DFT results

DFT (r2SCAN) predicts that Al5Ti [Amm2, #38] has a length of lattice vector a of 4.655 angstrom, a unit cell dimension b of 2.808 angstrom, a lattice parameter c of 14.63 angstrom, a density of 3.173 g cm⁻³ and a mean nearest-neighbour distance of 2.791 angstrom.
DFT (r2SCAN) predicts that MoSi [P4/nmm, #129] has a length of lattice vector a of 3.182 angstrom, a lattice parameter c of 5.500 angstrom, a density of 7.398 g cm⁻³ and a mean nearest-neighbour distance of 2.574 angstrom.
DFT (r2SCAN) gives CdHg3Te4 [R3m] a length of lattice vector a of 4.648 angstrom, a lattice parameter c of 45.47 angstrom, a density of 7.171 g cm⁻³ and a mean nearest-neighbour distance of 2.843 angstrom.
r²SCAN+D3(BJ) gives SbNS2F6 [C2/m, #12] (at 1 GPa) a length of lattice vector a of 9.475 angstrom, a unit cell dimension b of 6.303 angstrom, a lattice parameter c of 5.203 angstrom, a density of 3.355 g cm⁻³, a mean nearest-neighbour distance of 1.772 angstrom and a minimum distance from F to its nearest neighbors of 1.891 angstrom. Experiment gives SbNS2F6 (C2/m) a = 9.74, b = 6.644, c = 5.334 Å (single crystal, 183.2 K, single-crystal X-ray diffraction, on the paper's own axes).